RhPt8 in I4/mmm, No. 139, -1.5% uniaxial deformation along [001] by MACE-MPA-0 (machine-learned potential) → strain-induced change in total energy 1.199 meV/atom, σ (uniaxial, tension positive) -1.613 GPa
Sc3ZnS in Cmcm, No. 63 by LDA → electronic density of states near the Fermi level (within about 0.2 eV) 0.620 states/eV per atom
C14H14N4O6 in P-1, No. 2, -1.2% uniaxial deformation along [010] by HSE06+D3 → average volume per atom 8.9 A^3/atom; vs experiment: unstrained C14H14N4O6 (P-1): volume 9.09 Å³/atom (100 K, diffraction)
LuOH in R-3m by HSE06 → calculated Eg (direct) 4.968 eV